Computed values

When a (10-12) slab of hexagonal V$_{2}$WC$_{3}$ (space group P6$_{3}$/mmc) is calculated with r2SCAN, the work function Φ is 4.20 eV.

When CaTa2Si4O14 (space group Pmc21) is calculated with r2SCAN, the compression modulus is 79 GPa.

We ran HSE06, on the structure from r²SCAN, of the electrons alone, at long wavelengths on monoclinic Gd$_{3}$Au$_{5}$O$_{12}$ (space group C2/c) and found that its HSE06 birefringence is 0.199 and its index of refraction calculated with HSE06 is 2.347.

When rhombohedral MgSi$_{8}$C$_{8}$ (space group R-3m) is calculated with HSE06, the formation energy per atom is -0.23 eV/atom.

We ran r²SCAN with independent particles and HSE06's gap, at long wavelengths on triclinic GeSiB$_{2}$As$_{4}$O$_{13}$ (space group P1) (gap: HSE06, wavelength: 589, thickness: 500) and found that its static refractive index in the independent-particle approximation is 1.58 and its independent-particle birefringence Δn in the long-wavelength limit is 0.094.

We ran HSE06+D3 on NbReS4 (space group Pmma) and found that its V/N is 17.0 Å³/atom.

In experiments on SrO2 (tetragonal, I4/mmm), the density is 4.78 g/cm³ (298 K). When monoclinic SrO$_{2}$ (space group C2/c) is calculated with r²SCAN+rVV10, the theoretical density is 4.61 g/cm^3, the E$_{hull}$ (compound itself excluded from the hull) is -115 meV atom⁻¹ and the cohesive energy is 4.71 eV/atom.

When trigonal Pt$_{2}$Ga$_{2}$Ge (space group P-3m1) is calculated with r2SCAN, the degree of current spin polarization (negative when minority-spin dominated) is 0.00 %, the ħω_p (minimum over directions) is 3.29 eV, the largest principal value of the plasma frequency tensor is 6.10 eV, the bulk resistivity times mean free path, ρ$_{0λ}$ is 14.1 10⁻¹⁶ Ω m², the ρ × λ (best axis) is 11.3 10⁻¹⁶ Ω m² and the resistivity scaling figure of merit ρ$_{0}$ × λ (worst axis) is 27.7 10⁻¹⁶ Ω m².

When hexagonal Sc$_{3}$SiC$_{3}$ (space group P6$_{3}$mc) is calculated with r2SCAN, the net magnetization is 0.00 μ_B/atom.

When orthorhombic LiGaAl$_{3}$P$_{3}$S$_{2}$ (space group Cmc2$_{1}$) is calculated with r²SCANh, the V/N is 20.2 Å³/atom.

We ran r2SCAN on orthorhombic CaGeN$_{2}$ (space group Pca2$_{1}$) and found that its electronic part of the relative permittivity (ε$_{el}$) is 5.07, its min ω$_{opt}$(Γ) is 127 cm-1 and its highest zone-centre phonon wavenumber with the longitudinal-optical (LO) correction is 845 cm-1.

When orthorhombic Y$_{3}$RhO (space group Pnma) is calculated with r2SCAN, the V/N is 20.4 Å³/atom.

When a (100) slab of cubic Si$_{11}$As$_{4}$ (space group F-43m) is calculated with r2SCAN, the IP is 4.87 eV.

When B2 MnNi (space group Pm-3m) is calculated with r2SCAN, the net magnetization is 2.40 μ_B/atom.

We ran r²SCAN0 on HoSnF7 (space group P21) (remark: 4f levels left out) and found that its calculated direct band gap is 8.99 eV.

We ran r2SCAN on IrPdGe (space group Pnma) and found that its theoretical density is 13.72 g/cm^3, its E$_{hull}$ (compound itself excluded from the hull) is 61 meV atom⁻¹, its cohesive energy is 5.35 eV/atom and its D(E$_{F}$) is 0.55 per eV per atom.

We ran r2SCAN on ScCuSn (space group F-43m) and found that its theoretical density is 6.34 g/cm^3, its E$_{hull}$ (compound itself excluded from the hull) is -134 meV atom⁻¹, its cohesive energy is 4.32 eV/atom and its D(E$_{F}$) is 0.15 per eV per atom.

When monoclinic Tl$_{2}$AgAl$_{3}$Si$_{3}$O$_{12}$ (space group Cc) (temperature: 300) is calculated with Boltzmann equation in PET-MAD, on a structure that the potential relaxed and DFT didn't, the Tr(κ$_{L}$)/3 at 300 K (BTE, ML interatomic potential) is 1.04 W/m·K, the lattice thermal conductivity (LTC) along the highest-LTC direction, MLFF-based BTE, 300 K is 1.16 W/m·K, the lowest principal lattice thermal conductivity (LTC) at 300 K from a phonon BTE calculation with a machine learning potential (MLP) is 0.98 W/m·K, the anisotropy factor κ$_{lat}$(max)/κ$_{lat}$(min) at T = 300 K from the BTE with MLIP force constants is 1.19, the mean phonon thermal conductivity κ$_{ph}$ at 300 K for isotopically pure material (Boltzmann transport, machine-learned force field) is 1.05 W/m·K and the MLIP-BTE average phonon linewidth normalized by frequency at 300 K is 4.36 %.

We ran r2SCAN on orthorhombic LiAl$_{2}$TaN$_{4}$ (space group Pmn2$_{1}$) and found that its shear modulus μ is 79 GPa and its Young's modulus is 201 GPa.

When hexagonal HoNiP (space group P6$_{3}$/mmc) is calculated with r2SCAN (remark: 4f moments left out), the net magnetization is 0.00 μ_B/atom.

We ran HSE06 on tetragonal Ag$_{2}$MgO$_{4}$ (space group I4$_{1}$/a) and found that its calculated E$_{gap}$ is 2.36 eV.

When tetragonal ZnCo$_{3}$S$_{4}$ (space group P-4m2) is calculated with r2SCAN, the net magnetization is 0.00 μ_B/atom.

When tetragonal InO (space group I4/mmm) is calculated with DD-r²SCANH with spin-orbit coupling, the lowest direct band-to-band transition energy minus band gap in DD-r2SCANH is 0.00 eV.

When ZnTaNbO6 (space group Pbcn) is calculated with HSE06, the static dielectric constant ε$_{0}$ is 46.2.

In the lab, ZnTe (F-43m) shows a band gap of 2.39 eV (2 K). When cubic ZnTe (space group F-43m) is calculated with HSE06, the calculated direct band gap is 2.32 eV.

We ran r2SCAN on trigonal Li$_{2}$Ni$_{6}$RhH$_{9}$ (space group P-3m1) and found that its V/N is 6.7 Å³/atom.

When cubic Fe$_{2}$VAl (space group F-43m) is calculated with r2SCAN, the theoretical density is 6.13 g/cm^3, the E$_{hull}$ (compound itself excluded from the hull) is 134 meV atom⁻¹, the cohesive energy is 4.53 eV/atom and the D(E$_{F}$) is 0.77 per eV per atom.

When LiBeSiAsSe2 (space group C2221) (bands: hse06, direction: fastest, kelvin: 300, field: 100, length: 50) is calculated with ensemble Monte Carlo (on r²SCAN's valleys corrected by HSE06) (remark: with couplings borrowed from higher states), the peak drift velocity v$_{p}$ of electrons is 1.32 10⁷ cm/s, the electric field to reach 90% of the maximum electron drift velocity is 82 kV/cm, the field E$_{peak}$ of maximum electron drift velocity is 120 kV/cm, the electron velocity roll-off from the peak field E$_{p}$ to 2E_p is 22 %, the electron drift velocity at 100 kV/cm is 1.29 10⁷ cm/s and the mean electron energy ⟨E⟩ (F = 100 kV/cm) is 0.124 eV.

We ran r²SCAN+rVV10 on Bi2Nb3Te5 (space group P1) and found that its net magnetization is 0.00 μ_B/atom.

We ran HSE06 with spin-orbit coupling where it matters, averaged at 300 K, over all directions on trigonal WAs$_{2}$Te$_{2}$ (space group P3m1) and found that its HSE06 mean hole effective mass m$_{h}$* is 0.48 m₀.

We ran r²SCAN+rVV10 on ThSnS (space group P4/nmm) and found that its formation energy per atom is -1.54 eV/atom.

When trigonal ScAl$_{13}$N$_{14}$ (space group P3) is calculated with DD-RSH-CAM, the calculated E$_{gap}$ is 6.29 eV.